Simulation summary

Task: estimate the DD-r²SCANH result for monoclinic SnPb2CaTe4 (space group No. 10) (under uniaxial strain of +1.2% in the [001] direction).
Answer: computed smallest direct gap 0.939 eV

Task: estimate the PET-MAD-S 1.6 (machine-learned potential) result for tetragonal Al8Ge (space group No. 139).
Answer: formation energy 0.1 eV per atom

Task: estimate the HSE06 result for SrPd2Al3 (space group P6/mmm).
Answer: elastic constant C33 168.6 GPa, elastic constant C44 50.79 GPa, Poisson's ratio (Hill average) 0.288, longitudinal speed of sound in a polycrystal 5.245 km/s, transverse speed of sound in a polycrystal 2.863 km/s and elastic Debye temperature 356.6 K

Task: estimate the r2SCAN result for rhombohedral Zn3Cd2STe4 (space group No. 160).
Answer: hole mass (harmonic mean over directions) 0.253 m_e

Task: estimate the PBEsol result for titanium mononitride (TiN) (+1% (001) biaxial strain).
Answer: density of states within about 0.2 eV of the Fermi level 0.409 states/eV per atom, mean Fermi velocity 7.201 10⁵ m/s, Drude plasma energy (mean over directions) 7.802 eV, Drude plasma energy (in the basal plane) 7.753 eV, Drude plasma energy (along c) 7.899 eV and resistivity times mean free path, ρλ (mean over directions) 6.028 10⁻¹⁶ Ω m²
Measurements on unstrained TiN (Fm-3m) find a plasma energy of 7 eV.

Q: What does PBEsol give for cubic RuNbTa2 (space group No. 225)?
A: The phonon-limited resistivity at 300 K is 9 μΩ cm.

Task: estimate the HISS result for Cu2ZnHfS2Te2 (space group Fmm2) (at 4 GPa).
Answer: computed band gap 1.5 eV

Task: estimate the PET-OMAD-S (machine-learned potential) result for CaGa2As2 (space group R-3m).
Answer: volume 23 Å³ per atom

Q: What does HSE06 give for CsBr (space group P63/mmc)?
A: The computed band gap is 5.4 eV.
In the lab, CsBr (Pm-3m) shows a band gap of 7.3 eV.

Task: estimate the rVV10 result for rhombohedral Nb4Se7S (space group No. 160) (remark: doubtful: the cell and its end members may not have kept one structure).
Answer: energy of mixing from NbSe2 and NbS2 in the R3m structure -2.752 meV/atom

Q: What does MACE-MPA-0 (machine-learned potential) give for tetragonal GaAgZr (space group No. 107)?
A: The elastic constant C44 is 58.86 GPa, the Poisson's ratio (Hill average) is 0.335, the longitudinal speed of sound in a polycrystal is 4.321 km/s, the transverse speed of sound in a polycrystal is 2.155 km/s and the elastic Debye temperature is 272.8 K.

Q: What does MACE-MPA-0+D3(BJ) (machine-learned potential) give for tetragonal FeCs2F5 (space group No. 123)?
A: The volume is 24 Å³ per atom.

Q: What does PBEsol give for tetragonal ZnCuIr2 (space group No. 99) (under uniaxial strain of +0.75% in the [100] direction)?
A: The volume is 13 Å³ per atom.

Task: estimate the r²SCAN+rVV10 result for rhombohedral CuSn (space group No. 166).
Answer: volume 18 Å³ per atom
In experiments on CuSn (P63/mmc), the volume is 19.33 Å³/atom (diffraction).

Task: estimate the SevenNet-l3i5 (machine-learned potential) result for orthorhombic NiIrMoW (space group No. 47).
Answer: shear modulus (Hill average) 95.49 GPa, Young's modulus (Hill average) 259.8 GPa, Poisson's ratio (Hill average) 0.360, longitudinal speed of sound in a polycrystal 5.330 km/s, transverse speed of sound in a polycrystal 2.490 km/s and elastic Debye temperature 343.8 K

Q: What does HSE12s give for trigonal Hg2PdY3 (space group No. 164)?
A: The lowest optical phonon at the zone centre (negative if imaginary) is 28.69 cm⁻¹.